With GGA-PBEsol, we obtain for ReNi5 (P-62m) an elastic modulus C33 of 457.8 GPa, an elastic modulus C44 of 64.42 GPa, a Poisson's ratio (Hill) of 0.342, a speed of sound (longitudinal, polycrystalline) of 5.719 km/s, a polycrystalline shear wave velocity of 2.804 km/s and a Debye temperature derived from elastic moduli of 421.7 K.
Calculations on In2Ga2PSb3 (P3m1) (+0.8% [0001] uniaxial strain) with PET-OMAD-S (machine-learned potential) yield a lowest q = 0 optical phonon frequency ν_opt (minus sign if imaginary) of 27.34 1/cm.
Calculations on CaS3 (Aea2) (biaxially strained by -1.5% in the (001) plane) with vdW-DF2 yield a computed lowest direct band-gap energy E_dir of 0.900 eV.
Calculations on Sr4SeTe3 (Cmmm) with rev-vdW-DF2 yield a computed band gap of 1.72 eV.
With r²SCAN, we obtain for Ni3Pd (I4/mmm) a near-Fermi-level density of states (DOS, window half-width ≈ 0.2 eV) of 1.272 states/eV per atom, an avg. Fermi velocity v_F of 2.803 10⁵ m/s, a spin polarisation in the vicinity of the Fermi level of -78.33 % and a largest atomic spin magnetic moment of 0.858 μB.
Calculations on MgZr3N (Pm-3m) with LDA yield a volume per atom of 17.6 Å3/atom.
With r²SCAN+D3(BJ), we obtain for hexagonal ZnTe (P63mc) (+3% [0001] uniaxial strain) a volume per atom of 28.2 Å3/atom. Experimentally, unstrained ZnTe (P63mc) has a volume of 27.59 Å³/atom (diffraction).
With HSE, we obtain for Sc2Te (I4/mmm) a near-Fermi-level density of states (DOS, window half-width ≈ 0.2 eV) of 0.746 states/eV per atom.
With GGA-PBEsol, we obtain for ZnCd2C3N6 (C2/m) a volume per atom of 12.1 Å3/atom.
With r²SCAN+D3(BJ), we obtain for TiTeSe2S2 (P-1) (remark: without LO-TO splitting) a top zone-centre optical mode of 321 1/cm.
With TM, we obtain for YZn3 (Pm-3m) a near-Fermi-level density of states (DOS, window half-width ≈ 0.2 eV) of 0.777 states/eV per atom and an avg. Fermi velocity v_F of 5.038 10⁵ m/s.
With HSE, we obtain for Cs2P2SO5 (Imm2) a computed band gap of 5.55 eV.
With HSE, we obtain for In4AlP4As (Imm2) (biaxially strained by +3% in the (010) plane) a computed band gap of 1.13 eV.
Calculations on TaNb2Mo5 (I4/mmm) with HSE yield a near-Fermi-level density of states (DOS, window half-width ≈ 0.2 eV) of 0.453 states/eV per atom.
Calculations on HfPtSSe3 (Pm) with HSE12s yield a computed lowest direct band-gap energy E_dir of 1.258 eV.
With HSE, we obtain for Mg2LaZn2 (I4/mmm) a computed band gap of 0.00 eV.
With DD-RSH-CAM, we obtain for CsLiPtF6 (P312) a computed lowest direct band-gap energy E_dir of 9.752 eV.
With r²SCAN, we obtain for RbHBrI (Pm) (remark: without LO-TO splitting) a top zone-centre optical mode of 1636 1/cm.
Calculations on SnHfSi2O8 (Cmm2) with GGA-PBEsol yield a static relative permittivity of 20.9.
With HSE03, we obtain for Mg2SeTe (I-42d) (biaxially strained by -0.75% in the (100) plane) a computed band gap of 3.03 eV.
With r²SCAN, we obtain for orthorhombic SnS (Pnma) (biaxially strained by -1% in the (100) plane) a volume per atom of 25.3 Å3/atom. Experimentally, unstrained SnS (Pnma) has a volume of 24.19 Å³/atom (diffraction).
With SCAN+rVV10, we obtain for Ti2MoNi (P4/mmm) (remark: doubtful) an avg. Fermi velocity v_F of 2.978 10⁵ m/s.
With HSE, we obtain for TlCdRhI6 (P312) a computed band gap of 1.94 eV.
With GGA-PBEsol, we obtain for NiTa (P4/nmm) a computed band gap of 0.00 eV.